[r²SCAN] F6InNi [R-3, rhombohedral], uniaxial strain ε = +1.5% along [0001]: lowest zone-centre optic mode frequency (negative when imaginary) = 137.1 cm⁻¹
[PBEsol] Ge3In4O14Si [P1, triclinic] (remark: doubtful: the cell and its end members may not have kept one structure): mixing energy relative to In2Si2O7 and In2Ge2O7 in the P21/c structure = 3.127 meV atom⁻¹
[OFR2] orthorhombic nickel germanide: cell volume per atom = 13.2 Å³/atom [lab value: volume = 13.40 Å³/atom (diffraction)]
[r²SCAN] As2Ba3N8O6P4 [P-1, triclinic], uniaxial strain ε = +2.4% along [001]: largest Ba–ligand distance in the first coordination shell = 3.270 Å, average transverse strain = -0.561 %